Calculated properties

fergusonite YTaO₄ in C2/c, scandium replacing tantalum, 1 of 4 replaced by PBEsol => energy of substitution 3.9 eV
CuSbS₂ (001) in C2/c, thickness t = 10.6 Å by PBEsol => EA 4.7 eV [measured: CuSbS2 (Pnma): electron affinity 3.43 eV (XPS)]
HfTi₂C₂N (112̄0) in P3m1, thickness t = 6.2 Å by PBEsol => calculated band gap Eg 0.0 eV
ZrGeO₄ in P4/nbm by rigid-ion Morse (force field) => volume per atom 10 Å^3/atom [measured: ZrGeO4 (I41/a): volume 10.41 Å³/atom (diffraction)]
ordered Hf₀.₅Zr₀.₅B₂ (112̄0) in P6/mmm, thickness t = 4.7 Å by HSE06 (remark: doubtful: it includes the strain energy of another functional's geometry) => surface energy γ 3.7 J m-2
SrMg2I6, Cl substituting for I (next to 2 Mg and 1 Sr) in a sheet, 1 in 18 by SCAN => EA 2.7 eV
MgScNi in P4/mmm, (110) surface, 6.7 Å film by PBEsol => E_vac − EF 3.7 eV
YTi₂Ir₂ (100) in I4/mmm, thickness t = 8.4 Å by PBEsol => surface energy γ 1.9 J m-2
BaCuBiTe3 in P-1 by PBEsol => calculated largest gap near EF 0.493 eV, calculated HOMO-LUMO gap 0.493 eV
Sc5GeS5 in C2/m, (010) surface, 7.8 Å film by HISS => E_vac − EF 3.4 eV
Rh₈In in I4/mmm by PET-OMat-S (machine-learned potential) => elastic constant C44 121.1 GPa, Voigt-Reuss-Hill Poisson ratio ν_VRH 0.298, polycrystalline P-wave velocity 5.422 km/s, transverse acoustic velocity vT in polycrystalline form 2.906 km/s, ΘD (elastic) 394.1 K
Ca₂Ru₃O₈ in C2/m, neutral vacancy on the calcium sublattice, 26-atom simulation cell, with respect to the elemental phases by r2SCAN (remark: doubtful: it includes the strain energy of another functional's geometry) => E_form 6.8 eV
RhPdO₂ in R3̄m by r2SCAN-L => calculated band gap Eg 0.0 eV [measured: band gap 0 eV (metallic, no gap)]
Ta₆Mo₅Co in Immm by PBEsol+SOC => mean density of states in a window of roughly ±0.4 eV centred on EF 0.652 states/eV per atom
CuSbTe in Pnma, (001) surface, 9.0 Å film by HSE06 (remark: doubtful: it includes the strain energy of another functional's geometry) => surface energy γ 0.8 J m-2
CuAl2-type FeGe₂, aluminum replacing iron, 1 of 8 replaced by HSE06 => mean density of states in a window of roughly ±0.4 eV centred on EF 0.295 states/eV per atom, spin polarisation near the Fermi level 13.17 %, total spin moment per cell 14.98 μB, largest atomic spin magnetic moment 2.986 μB
Cs₂GeAs₂ in Ibam, neutral germanium on the arsenic site, 30 atoms/cell by r2SCAN+rVV10 => total spin moment per cell 1 μB, largest atomic spin magnetic moment 0.285 μB
CaHfIr (100) in P4/nmm, thickness t = 6.7 Å by r2SCAN => E_vac − EF 3.5 eV
ordered Sr₀.₅Ca₀.₅AuGa (112̄0) in P3̄m1, thickness t = 6.8 Å by HISS => mean density of states in a window of roughly ±0.2 eV centred on EF 0.589 states/eV per atom
SrMg3Cu in P21/m, (110) surface, 8.1 Å film by PBEsol => mean density of states in a window of roughly ±0.2 eV centred on EF 0.614 states/eV per atom
Ti4As3 in I-43d by HISS => mean density of states in a window of roughly ±0.4 eV centred on EF 0.569 states/eV per atom
CaAu₂Zn₅ in Immm by HSE06 (remark: doubtful: it includes the strain energy of another functional's geometry) => formation energy -0.3 eV atom⁻¹
Nb₇Pt in R3̄m, neutral vacancy on the niobium sublattice (site 3 of 3), 32-atom cell, Pt-rich growth conditions by HSE06 (remark: doubtful: it includes the strain energy of another functional's geometry) => E_form 3.7 eV
Na₃BaSr₂AsSb₂ in Amm2 by r2SCAN => hole effective mass mh* harmonically averaged over directions 0.301 m_0, excess enthalpy over a mechanical mixture of P6̄2m Na₃Ba₃AsSb₂ and P6̄2m Na₃Sr₃AsSb₂ 1.840 meV per atom